Simulation summary

Q: What does transition-state theory on rev-vdW-DF2//r²SCAN+rVV10 give for the reaction HfCp2Me2 → Hf(C5H5)2Me* + Me* (HfCp2Me2 = bis(cyclopentadienyl)dimethylhafnium) at a full inhibitor layer of 3-hexyne (bound by hexyne → C6H9* + ½ H2; 3.4 per nm²), less one molecule per cell, on clean W(110) surface (1.48 nm² surface unit cell, gas-phase pressure of 10 Pa) (remark: not checked against measurements; from a constrained structure, not a true saddle; with estimated vibrations)?
A: The Arrhenius activation energy of the reaction from the adsorbed state at 250 °C is 2.54 eV, the log10 of the rate constant from the adsorbed state in s⁻¹ at 250 °C is -14.5 and the log10 of forward reaction events per site per second at 250 °C, disregarding the reverse reaction is -22.8.

Task: estimate the PBE0-D3(BJ)//ωB97X-D3(BJ) result for the gas-phase dissociation RuCpMe(CO) → RuCpMe + CO (remark: not checked against measurements).
Answer: BDE(0 K) 2.08 eV

Q: What does CCSD(T)//ωB97X-D3(BJ) give for the gas-phase dissociative electron attachment e⁻ + AgCl(NH3) → AgCl⁻ + NH3 (remark: not checked against measurements)?
A: The 0 K thermochemical threshold energy is -0.24 eV.

Task: estimate the DFT (r2SCAN) result for a Ga atom (bonded to 4 O; 2.67 Å from the defect) at an O vacancy (charge +2; the missing O was bonded to 1 In and 2 Ga; nearest metals Ga at 1.8 Å, In at 2.3 Å, Ga at 2.7 Å, Ga at 2.8 Å and In at 3.2 Å) in amorphous In-Ga oxide (In:Ga = 1:1) (remark: such values missed their lab check; a learned potential made the glass; includes a lasting rearrangement of the glass).
Answer: nuclear quadrupole coupling constant C_Q of ⁷¹Ga -25.5 MHz and EFG asymmetry parameter η 0.72

Q: What does HSE06 + Boltzmann transport with a constant mean free path give for ZrIrSn (P-62m) (r2SCAN structure) (remark: the same calculation in r2SCAN missed its lab check; so anisotropic that a polycrystal's value can lie far from the mean; numerically unsure, as it hardly conducts in one direction)?
A: The 295 K ordinary Hall coeff. (low field, B along a, − for electrons, + for holes) is 17.5 ×10⁻¹⁰ m³/C, the RH (ordinary, B → 0, B ∥ c, T = 295 K, negative if electron-like) is 175 ×10⁻¹⁰ m³/C and the ordinary RH at 295 K (low-field limit, directional average, negative if electron-like) is 69.8 ×10⁻¹⁰ m³/C.

Q: What does DFT (LDA) give for Pca2₁ Hf₀.₅Zr₀.₅O₂ (coherent with the (111) plane of the polar phase at +2% biaxial strain, in its own most stable orientation, one SQS supercell (Hf₁₆Zr₁₆O₆₄)) (remark: not checked against measurements)?
A: The ΔE relative to the polar Pca2_1 film is 0.0 meV per formula unit.

Q: What does rev-vdW-DF2 give for the band of the Si-O stretch of OH bonded to Si (the lower in wavenumber of 2 such; one mode per cell) at the reacting site after the step O-SiH3* + H2O → O-SiH2(OH)* + H2 (earlier: SiH3(NiPr2) binds at O-H and loses NiPr2 as HNiPr2) on hydroxylated α-cristobalite SiO₂(101) (single silanols, 4.9 OH/nm²) (simulation cell of 1.6 nm²) (remark: the product may have lower forms)?
A: The ⟨d⟩ of the stretching bonds is 1.662 Å.

Task: estimate the vdW-DF2 result for ZnEt2 adsorbed on bare θ-TaN(0001), ending in Ta (coverage 1.12 per nm², reacted: split into ZnC2H5 (on Ta) and C2H5 (on Ta), 1 Zn-C bond opened) (remark: the same calculation in r2SCAN+rVV10 missed its lab check; the surface is metastable, as it has a lower form; other products may be lower).
Answer: reactive adsorption energy from the gas (negative if exothermic) -2.58 eV

Q: What does r²SCAN+rVV10 give for the etch step *AlF2 + *O + HF(g) + H2O(g) → *AlF2-F + *O-H + H2O(g) (HF splitting its H-F bond over AlF2 and O, with H2O as the proton's relay) on amorphous Al2O3 with 7.2 F per nm² (at a site with one Al that starts bonded to F at 1.65, F at 1.72, O at 1.79 and O at 1.82 Å, 1.11 nm² cell) (remark: not checked against measurements; one patch of a glass that a learned potential made; one site of one small amorphous model; other bonds change too; the surface is metastable, as it has a lower form)?
A: The relative energy of the separated products (separated reactants = 0) is -0.66 eV, the rxn energy (sep. reactants → sep. products, best site found) is -2.09 eV and the adsorbed product complex energy with respect to the isolated reactants is -1.82 eV.

Task: estimate the B3LYP-D4/C-PCM result for the first intermediate in the aqueous cleavage of the In-O bond of In(OH)2(H2O)-OIn(OH)2(H2O) (a cluster model of In2O3) by H3PO4 (3 further explicit waters, etchant at 1 mol/L, a path on which the metal first binds the new group; at this point: with the bond whole and a new group other than water on the metal).
Answer: In–O(leaving group) distance 2.160 Å

Q: What does DFT (r2SCAN) give for a single Cl-for-O substitution in an amorphous oxide with cation composition In:Ga:Zn = 5:1:3 (charge -1, as a chloride ion, with two electrons trapped near it, with Cl bonded to Zn at 2.26 Å, Ga at 2.29 Å, In at 2.69 Å) (remark: a learned potential made the glass; in a larger cell the conduction band may take its electrons)?
A: The harmonic wavenumber of the highest localised defect vibration (host immobilised) is 339 cm^-1 and the Bader charge on that Cl atom is -0.67 e.

Task: estimate the rev-vdW-DF2 result for SiCl₂(a) → SiCl(a) + Cl(a) on the Mo(111) facet (remark: further bonds break past the saddle).
Answer: transition-state Cl–Si bond length for the bond being broken 2.75 Å, ν_imag of the transition state (magnitude, slab frozen) 108 cm^-1, Q_ads^TS (Bader, net) -0.83 e and ΔE_ZPE‡ for the forward reaction -0.01 eV

Task: estimate the HSE06 on r²SCAN geometries result for an O atom (bonded to 2 In and 2 Zn; 3.18 Å from the defect) at an O vacancy (charge +2; the missing O was bonded to 1 In and 3 Zn; nearest metals Zn at 1.9 Å, In at 2.1 Å, Zn at 2.2 Å, Zn at 3.1 Å and Zn at 3.2 Å) in amorphous In-Zn mixed oxide with a molar In-to-Zn ratio of 1:1 (remark: such values missed their lab check; a learned potential made the glass).
Answer: ¹⁷O quadrupole coupling C_Q (eQV_zz/h) 2.48 MHz

Task: estimate the DFT (r2SCAN) result for substitutional O (O_Si) in the off-centre configuration in hexagonal VSi₂ (vanadium silicide) (P6₂22) (remark: not checked against measurements).
Answer: relative formation energy of O (most stable site = 0) under extreme V-rich conditions, at which a native defect forms at no energy cost 0.00 eV, relative formation energy of O (most stable site = 0) under extreme Si-rich conditions, at which a native defect forms at no energy cost 3.05 eV and formation energy above that of the most favorable O site, for chemical potentials at the middle of their allowed range 0.42 eV

Q: What does r²SCAN-D4/SMD//B3LYP-D4 give for the hydrolysis of the Si-Si bond in SiH₂(OH)-SiF₃ (a cluster model of silicon) in aqueous solution (3 additional explicit water molecules, pure water, associative mechanism) (remark: this method missed its lab check)?
A: The ΔG(separated reactants → reactant complex) at 25 °C is 9.3 kJ mol⁻¹, the free energy of intermediate 1 (adduct) at 25 °C with respect to the separated reactants is 29.5 kJ mol⁻¹, the relative Gibbs energy of the adduct INT2 (25 °C, separated reactants as zero) is 47.1 kJ mol⁻¹, the Gibbs free energy of intermediate 3 (bond cleaved, new group on the central atom) relative to the separated reactants at 25 °C is 38.5 kJ mol⁻¹ and the free energy of the product complex with respect to the isolated reactants at 25 °C is -96.1 kJ mol⁻¹.

Q: What does transition-state theory with Eckart tunneling on PW6B95-D3(BJ)//ωB97X-D3(BJ) give for the gas-phase reaction NH3 + cyclo[OSiH2OSiH2OSiH2OSiH2] → NH2SiH2OSiH2OSiH2OSiH2OH (second reactant: a molecular model of a siloxane ring of four Si; surface modeled: silica) (remark: not checked against measurements)?
A: The log₁₀ of the second-order rate constant (cm³ molecule⁻¹ s⁻¹) in the infinite-pressure limit at 100 °C is -31.0, the log₁₀ of the second-order rate constant (cm³ molecule⁻¹ s⁻¹) in the infinite-pressure limit at 200 °C is -27.3, the log₁₀ of the second-order rate constant (cm³ molecule⁻¹ s⁻¹) in the infinite-pressure limit at 300 °C is -24.9 and the log₁₀ of the second-order rate constant (cm³ molecule⁻¹ s⁻¹) in the infinite-pressure limit at 400 °C is -23.1.

Q: What does transition-state theory on rev-vdW-DF2//r²SCAN+rVV10 give for the reaction [C4H9S]* + Ru(EtCp)(dmpd) → dmpd* + [C4H9S]Ru(EtCp) (Ru(EtCp)(dmpd) = (2,4-dimethylpentadienyl)(ethylcyclopentadienyl)ruthenium) at a full inhibitor layer of butanethiol (bound by BuSH → C4H9S* + ½ H2; 5.6 per nm²), less one molecule per cell, on clean TiN (100) facet (1.78 nm² surface unit cell, gas-phase pressure of 10 Pa) (remark: not checked against measurements; from a constrained structure, not a true saddle; the reference layer relaxed to a lower form; with estimated vibrations)?
A: The lg of the reactive collision probability at the surface at 250 °C is -59.5.

Q: What does PBEsol ΔSCF on HSE06 geometries give for a Si atom (bonded to 1 H at 1.50 Å and 4 N at 1.78 to 1.91 Å; bonded to the added H; 1.5 Å into the amorphous Si3N4 from the interface) at interstitial H (charge -1; 1.1 Å into the amorphous Si3N4 from the interface) in a stack of Si3N4 on Si(001) (remark: atoms' shifts narrowly missed their lab check; one small model of the interface; the frozen core made Si's shifts 12% too large in test molecules)?
A: The defect-induced shift in the Si 2p binding energy of the same atom is -1.11 eV, the Si 2p chemical shift due to initial-state effects, relative to the same atom in the defect-free system is -1.03 eV and the final-state term of ΔEB(Si 2p) relative to the same atom in the defect-free model is -0.08 eV.

Task: estimate the RPBE result for Hf on Al's site paired with one Al vacancy in HfAl (Cmcm) (remark: the same calculation in r2SCAN missed its lab check on diffusion in compounds).
Answer: effective defect formation energy in the stoichiometric compound at 300 °C 2.98 eV

Q: What does r²SCAN on r²SCAN+rVV10 geometries give for a free-standing (0001) film of 2 cation layers cut from wurtzite (P63mc) GaN (2×2 cell, with 3 × (OH⁻ added on the positive face and H⁺ added on the negative face) per 35 Å² cell) (remark: not checked against measurements; sensitive to the arrangement of H)?
A: The vacuum level step across the film (positive-polarization side minus negative-polarization side) is 2.35 eV.

Task: estimate the r²SCAN-D4//ωB97X-D3(BJ) result for the gas-phase dissociative electron attachment e⁻ + SnMe2I2 → SnMe2I + I⁻ (remark: not checked against measurements).
Answer: 0 K thermochemical threshold energy -0.26 eV

Task: estimate the DFT (r2SCAN) result for the (411) twin boundary in rutile SnO2 (remark: a lower structure may exist).
Answer: r_min(O–O) 2.47 Å, minimum O–Sn interatomic distance 1.94 Å and r_min(Sn–Sn) 3.01 Å

Task: estimate the LC-ωPBE-D3(BJ)/SMD//B3LYP-D4 result for the aqueous cleavage of the Si-C bond of Si(OH)F2-CH3 (a cluster model of a low-k organosilicate) by water (3 further explicit waters, in pure water, associative path) (remark: this method missed its lab check; the change with temperature is unreliable).
Answer: decadic logarithm of the Eyring–Polanyi rate per bond in s⁻¹ at 80 °C in neat water -12.5 and decadic logarithm of the Eyring–Polanyi rate per bond in s⁻¹ at 160 °C in neat water -9.4

Task: estimate the RPBE result for tetragonal Pt₂Si (platinum silicide) (I4/mmm).
Answer: a-axis lattice constant 3.989 Å and length of lattice vector c 6.048 Å
Measurements on it find a = 3.948, c = 5.963 Å (diffraction).

Q: What does RPBE give for the bcc V(110)/fcc Rh(111) interface (bottom → top, ε_max = 2.5%, close-packed rows ∥) (remark: the same calculation in r2SCAN missed its lab check; an idealized interface)?
A: The work of adhesion between the lower V and the upper Rh is 5.01 J/m^2.

Task: estimate the LAK result for Y3InC (Pm-3m) (r2SCAN structure) (remark: its Fermi surface is small, so slight doping could change this greatly).
Answer: ρ₀ × λ, isotropic constant electron mean free path 221 ×10⁻¹⁶ Ω m²

Q: What does DFT (r2SCAN) give for Ta substituting for Al at the (111) superlattice intrinsic stacking fault (SISF) in cubic intermetallic Al₃Sc (Pm-3m) (fault vector 1/3[-1-12]) (remark: not checked against measurements)?
A: The segregation energy at the site closest to the fault plane (negative = bound) is -0.178 eV, the E_seg at the most stable site near the fault, negative for binding is -0.195 eV and the change in fault energy per 1% of sites, estimated for a dilute random solid solution is -16.0 mJ/m².

Q: What does r²SCAN-D4//ωB97X-D3(BJ) give for the gas-phase dissociative ionization e⁻ + Hf(OMe)3(SMe) → Hf(OMe)3 + SMe⁺ + 2 e⁻ (remark: not checked against measurements)?
A: The 0 K thermochemical threshold energy is 12.84 eV.

Q: What does r²SCAN+rVV10 give for the reaction [CH3S]* + HfCp(NMe2)3 → NMe2* + [CH3S]Hf(C5H5)(NMe2)2 (HfCp(NMe2)3 = (cyclopentadienyl)tris(dimethylamido)hafnium) at a full inhibitor layer of methanethiol (bound by MeSH → CH3S* + ½ H2; 6.3 per nm²), less one molecule per cell, on clean Ru(0001) surface (supercell area of 1.57 nm²) (remark: not checked against measurements; an unconfirmed saddle)?
A: The saddle-point energy relative to the isolated reactants is 1.39 eV and the ΔE‡ (from the adsorbed state) is 2.17 eV.

Q: What does ωB97X-D3(BJ) give for the TS of the silylation SiBr₄(g) + SiH₄(g) → SiH₃SiBr₃(g) + HBr(g) (singlet reaction channel)?
A: The imaginary frequency ν‡ (absolute value) is 861 cm^-1, the length of the additional Br-Si bond between the two reactants is 3.54 Å, the Br–Si Mayer BO (additional inter-reactant bond) is 0.12, the length of the additional Si-H bond between the two reactants is 1.66 Å, the Si–H Mayer BO (additional inter-reactant bond) is 0.34 and the sum of Hirshfeld charges on the atoms of the first reactant is -0.18 e.

Task: estimate the DFT (PBEsol) result for a freestanding (111) thin film (t = 2.26 nm) of cubic Pt (Fm-3m) (10-layer slab at 300 K, current in the [1-21] direction) (remark: not checked against measurements).
Answer: G_ball/W (ΔEF = -0.2 eV) 52.3 G₀/nm, G_ball/W (ΔEF = -0.1 eV) 54.7 G₀/nm, G_ball/W (ΔEF = +0.1 eV) 44.6 G₀/nm and G_ball/W (ΔEF = +0.2 eV) 37.4 G₀/nm

Task: estimate the DFT (PBEsol) result for wurtzite GaN with 33.3% Gd on the cation sublattice ((0001) thin film under -3% biaxial strain, one quasirandom Ga₃₂Gd₁₆N₄₈ supercell) (remark: not checked against measurements).
Answer: stiffened longitudinal acoustic velocity along c 6.02 km/s